Simulation summary

Calculations on NaLaSe2 in R-3m with HSE06 yield a calculated band gap of 2.80 eV.
With r²SCAN, we obtain for ScRu2 in P63/mmc a calculated band gap of 0.00 eV. In the lab, ScRu2 (P63/mmc) shows a band gap of 0 eV (C14, a metal, no gap).
Calculations on NaYO2 in R-3m with HSE06 yield a calculated band gap of 6.04 eV.
With DD-r²SCANH, we obtain for Be2SiO4 in I-4 a calculated band gap of 10.38 eV. Experiment gives Be2SiO4 (R-3) a band gap of 8.5 eV (single crystal, 300 K, estimate from VUV reflection and luminescence excitation spectra).
Calculations on orthorhombic AgAu2Th in Pmmn with r²SCAN yield a calculated band gap of 0.00 eV.
Calculations on orthorhombic AlCuTe2 in Pmc21 with HSE06 yield a calculated band gap of 1.71 eV. Measurements on AlCuTe2 (I-42d) find a band gap of 2.06 eV.
Calculations on monoclinic BeGa2O4 in P21/m with HSE06 yield a calculated band gap of 4.68 eV.
Calculations on CaPb2O5 in C2/c with HSE06 yield a calculated band gap of 1.69 eV.